Simulation summary

| crystal | symmetry | case | theory | calculated band gap [eV] | lab value |
|---|---|---|---|---|---|
| tetragonal PbTiO3 | - | +1.2% biaxial strain parallel to (100) | GW (G₀W₀@PBE) | 3.26 | - |
| wurtzite AlP | P63mc | -2% uniaxial strain along [1-100] | GW (G₀W₀@PBE) | 2.48 | unstrained AlP (F-43m): band gap = 2.45 eV (300 K, indirect absorption edge) |
| WMoO6 | P4/mmm | - | r2SCAN | 0.16 | - |
| AlMo3 | R-3m | - | PBE | 0.00 | AlMo3 (Pm-3n): band gap = 0 eV (a metal, no gap) |